Simulation summary

Experiment gives C (P63/mmc) a volume of 5.56 Å³/atom (diffraction). We ran GFN1-xTB (tight binding) on lonsdaleite (carbon) [P63/mmc, no. 194] and found that its cell volume per atom is 5.6 Å³/atom.
We ran PET-OMat-S (machine-learned potential) on epsilon-tricobalt nitride (-2.25% biaxial strain in the (11-20) plane) and found that its cell volume per atom is 9.4 Å³/atom.
When ZrTiGeS6 [P3m1, no. 156] is calculated with r²SCAN+D3(BJ) (remark: without LO-TO splitting), the highest Γ-point phonon frequency is 394 1/cm.
When Cu2CdSiSe4 [Pmn21, no. 31] (+1% uniaxial strain along [100]) is calculated with PET-OMat-S (machine-learned potential), the E_strain is 0.443 meV per atom and the uniaxial stress σ (positive in tension) is 0.632 GPa.
We ran PET-MAD-S 1.6 (machine-learned potential) on InSnBr3 [C2/m, no. 12] and found that its cell volume per atom is 36.4 Å³/atom.
In the lab, In0.5Ga0.5P (phase not stated) shows a band gap of 1.83 eV (p-type). We ran r²SCANh on chalcopyrite In0.5Ga0.5P and found that its calculated bandgap is 2.07 eV.
When Ga2Al3P4As [Imm2, no. 44] (+2.4% biaxial strain in the (010) plane) is calculated with r²SCAN, the E_strain is 13.62 meV per atom and the average of the two in-plane principal stresses (tension taken as positive) is 4.237 GPa.
We ran DD-r²SCANH on fluorine (F) [C2/m, no. 12] and found that its calculated bandgap is 11.96 eV.
When Ta2WMoC2 [Pm] is calculated with PET-OMat-S (machine-learned potential), the Hill shear modulus is 123.1 GPa, the VRH Young's modulus is 319.1 GPa, the polycrystalline Poisson's ratio ν (Hill average) is 0.296, the aggregate compressional wave velocity VP is 5.529 km s⁻¹, the transverse sound velocity vt of the polycrystalline aggregate is 2.977 km s⁻¹ and the θD^el is 418.0 K.
When aluminum monoxycarbide (Al2CO) [P-4m2, no. 115] is calculated with GGA-PBEsol, the enthalpy of formation is -1.27 eV/atom.
We ran r²SCAN on Cs2RbGaF6 [C2/m, no. 12] and found that its bulk modulus is 39 GPa.
When MoHfFeAl [P4mm] is calculated with SevenNet-0 (machine-learned potential), the bulk modulus is 155 GPa.
Experimentally, NbB (Cmcm) has a volume of 11.39 Å³/atom (diffraction). When CrB-type niobium monoboride is calculated with PET-OMat-S (machine-learned potential), the cell volume per atom is 11.6 Å³/atom.
When BaSbAsO6 [P312, no. 149] (at 8 GPa) is calculated with HSE06+BSE, the binding energy of the lowest Q = 0 exciton is 0.633 eV and the refractive index at λ = 589 nm from the Bethe–Salpeter equation is 1.920.
When BaSr2Hf3O9 [P4/mmm] is calculated with GGA-PBEsol, the electron effective mass is 0.46 m_0.
We ran GGA-PBEsol on YWN3 [Pm, no. 6] and found that its electron effective mass is 0.27 m_0.
We ran HISS+SOC on Cd4Zn2Se5Te [P3m1, no. 156] (at 1 GPa) and found that its calculated bandgap is 0.78 eV.
When Ta2SiGe3 [P3m1] is calculated with optB86b-vdW, the cell volume per atom is 23.2 Å³/atom.
When Hf5W [P4/mmm, no. 123] is calculated with HSE, the calculated bandgap is 0.00 eV.
When ScPt5P [P4/mmm, no. 123] is calculated with HSE, the cell volume per atom is 15.4 Å³/atom.
We ran HSE on Cs2Ge2TeSeS4 [P1, no. 1] and found that its calculated bandgap is 2.52 eV.
When SrAu4P2 [R-3m, no. 166] is calculated with r²SCAN, the cell volume per atom is 20.0 Å³/atom.
When MnGa2Al6 [P-62m, no. 189] is calculated with AM05, the enthalpy of formation is -0.08 eV/atom.
We ran HSE03 on chalcopyrite BeSnP2 and found that its calculated direct band gap is 1.602 eV.
When Zn2SnSiN4 [I-4, no. 82] (-1% biaxial strain in the (001) plane) is calculated with DD-RSH-CAM, the calculated bandgap is 3.33 eV.
We ran SevenNet-0 (machine-learned potential) on Mg2B [P-3m1, no. 164] and found that its elastic constant C44 is 10.82 GPa, its polycrystalline Poisson's ratio ν (Hill average) is 0.361, its aggregate compressional wave velocity VP is 7.540 km s⁻¹, its transverse sound velocity vt of the polycrystalline aggregate is 3.512 km s⁻¹ and its θD^el is 464.1 K.
When Pt3In (Pm-3m) is measured, the volume is 15.86 Å³/atom (diffraction). We ran rev-vdW-DF2 on Pt3In [Cmmm, no. 65] and found that its cell volume per atom is 16.4 Å³/atom.
We ran r²SCAN on Mo2Cr3Fe [R-3m] (-1.5% uniaxial strain along [11-20]) (remark: without LO-TO splitting) and found that its highest Γ-point phonon frequency is 387 1/cm.
When Cu2InBSe4 [I-4, no. 82] is calculated with SG4, the calculated bandgap is 0.61 eV.
When CaAgI5Br [P1] is calculated with MS-PBEl (remark: doubtful: it includes the strain energy of another functional's geometry), the enthalpy of formation is -0.65 eV/atom.
When MgLu3O [Pmmm, no. 47] (on the lattice of MgSc3O) is calculated with HSE, the density of states within about 0.2 eV of the Fermi energy is 0.500 states/eV per atom.
We ran SevenNet-0+D3(BJ) (machine-learned potential) on ThSF2 [Pmmn, no. 59] and found that its minimum optical phonon frequency ω_min at the Γ point (imaginary modes negative) is 58.30 1/cm.